Computed values

At the r2SCAN+rVV10 level, a neutral La-on-Fe antisite (7-fold site) in LaFe3Ge2 (P63/mmc) (36-atom cell) (remark: doubtful) shows a net magnetic moment of the simulation cell (spin only) of 39.02 μB. At the r2SCAN level, orthorhombic Pd$_{4}$Pt$_{3}$Hf (Immm) shows an average volume per atom of 15.5 Å3/atom. At the LAK level, orthorhombic TaSc$_{10}$Ge$_{5}$ (Amm2) (distant dopant pair) shows a mean density of states in a window of roughly ±0.4 eV centred on E$_{F}$ of 0.682 states/eV per atom. According to r2SCAN, a neutral vacancy on the copper sublattice (site 1 of 2) in monoclinic Cu$_{3}$Pd$_{2}$ (C2/m) (30-atom supercell) has a mean density of states in a window of roughly ±0.4 eV centred on E$_{F}$ of 0.398 states/eV per atom. According to EAM (force field), a tetragonal NiPt$_{5}$Co$_{4}$(110) slab (P4/mmm) (7.5 Å thick layer) has a surface energy γ of 2.54 J/m². According to r2SCAN, a trigonal Cu$_{2}$UAs$_{2}$(11-20) slab (P-3m1) (4.0 Å thick layer) has a workfunction of 4.26 eV. At the PBEsol level, a (100)-oriented film of HfGeTe (roughly 10 Å in thickness, outermost Ge sites occupied by Si) shows a mean density of states in a window of roughly ±0.2 eV centred on E$_{F}$ of 0.343 states/eV per atom. According to LDA, a rhombohedral AlCuSe$_{2}$(11-20) slab (R3m) (5.9 Å thick layer) has a computed band-gap energy of 0.20 eV. Experimentally, bulk AlCuSe2 (I-42d) has a band gap of 2.65 eV. According to r2SCAN, an orthorhombic CoMoNbTi(010) slab (Imm2) (6.4 Å thick layer) has an average nearest-neighbor distance ⟨d$_{NN}$⟩ of 2.592 angstrom, a film thickness (nucleus to nucleus) of 4.245 angstrom and a smallest interatomic separation of 2.409 angstrom. At the r2SCAN level, tetragonal CuBaSe$_{2}$ (P4/nmm) shows a mean density of states in a window of roughly ±0.2 eV centred on E$_{F}$ of 0.352 states/eV per atom. At the MEAM (force field) level, a L12 PtFe$_{3}$(311) slab (4.4 Å thick layer) shows a surface energy γ of 2.69 J/m². At the PBEsol level, monoclinic CuLaSTe (P2$_{1}$/c) shows an average volume per atom of 22.6 Å3/atom. Measurements on CuLaSTe (P21/c) find a volume of 23.46 Å³/atom (153 K, diffraction).